{"compound": "CuAu-ordered AlGaN2", "space_group": "P-4m2", "method": "SevenNet-0 (machine-learned potential)", "cell volume per atom [Å3/atom]": 11.2}
{"compound": "wurtzite InSb", "space_group": "P6_3mc", "system": "[11-20] axis strained uniaxially by +3.6%", "method": "PET-OMat-S (machine-learned potential)", "cell volume per atom [Å3/atom]": 37.1, "measured": "unstrained InSb (F-43m): volume = 33.98 Å³/atom (diffraction)"}
{"compound": "YScAlN3", "space_group": "P3m1", "method": "GGA-PBEsol", "cell volume per atom [Å3/atom]": 11.2}
{"compound": "MoGeSi", "space_group": "I4mm", "system": "+1% equibiaxial strain in (001)", "method": "GGA-PBE", "cell volume per atom [Å3/atom]": 14.7}
{"compound": "CuInSe2", "space_group": "P-4m2", "system": "[001] axis strained uniaxially by +3%", "method": "r2SCAN meta-GGA", "cell volume per atom [Å3/atom]": 24.8, "measured": "unstrained CuInSe2 (I-42d): volume = 24.29 Å³/atom (diffraction)"}
{"compound": "NiCu3", "space_group": "I4/mmm", "method": "DFT-LDA", "cell volume per atom [Å3/atom]": 10.6}
{"compound": "Al2MnNi", "space_group": "P4/mmm", "system": "-3% equibiaxial strain in (100)", "method": "MACE-MPA-0 (machine-learned potential)", "cell volume per atom [Å3/atom]": 12.3}
{"compound": "LiSrN", "space_group": "P42/mmc", "method": "PET-MAD-S 1.6 (machine-learned potential)", "cell volume per atom [Å3/atom]": 18.0}
{"compound": "LiCa3MgB3N6", "space_group": "R-3m", "system": "+3.6% equibiaxial strain in (0001)", "method": "BLYP", "cell volume per atom [Å3/atom]": 13.4}
{"compound": "Na2Te", "space_group": "P6_3/mmc", "method": "MACE-MPA-0 (machine-learned potential)", "cell volume per atom [Å3/atom]": 28.1, "measured": "Na2Te (Fm-3m): volume = 32.42 Å³/atom (diffraction)"}
{"compound": "Fe3Co3Pd2Ni4", "space_group": "Cm", "system": "[100] axis strained uniaxially by +1.2%", "method": "EAM (force field)", "cell volume per atom [Å3/atom]": 11.9}
{"compound": "ordered WSe0.75Te1.25", "space_group": "Pm", "system": "+1.5% equibiaxial strain in (001)", "method": "r²SCAN+D3(BJ)", "cell volume per atom [Å3/atom]": 24.5}
{"compound": "tetragonal ZnV2O4", "method": "PET-OMat-S (machine-learned potential)", "remark": "doubtful", "cell volume per atom [Å3/atom]": 11.2, "measured": "ZnV2O4 (Fd-3m): volume = 10.62 Å³/atom (diffraction)"}
{"compound": "In2Ga2Sb3As", "space_group": "R3m", "method": "PET-OMat-S (machine-learned potential)", "cell volume per atom [Å3/atom]": 31.5}
{"compound": "ordered Ge0.5Si0.5O2", "space_group": "C2", "system": "-2.4% equibiaxial strain in (001)", "method": "rigid-ion Morse (force field)", "cell volume per atom [Å3/atom]": 16.6}
{"compound": "PbGeO3", "space_group": "Pm-3m", "system": "[001] axis strained uniaxially by +1%", "method": "PBEsol+D3", "cell volume per atom [Å3/atom]": 11.3, "measured": "unstrained PbGeO3 (R-3): volume = 17.08 Å³/atom (293 K, diffraction)"}